wurtzite-derived Mg2PN3 (-1% (100) biaxial strain) was studied in DD-r2SCANH, where its calculated bandgap equals 6.23 eV. In experiments on unstrained Mg2PN3 (Cmc21), the optical gap is 5.0 eV (at an unstated temperature, by diffuse reflectance spectroscopy).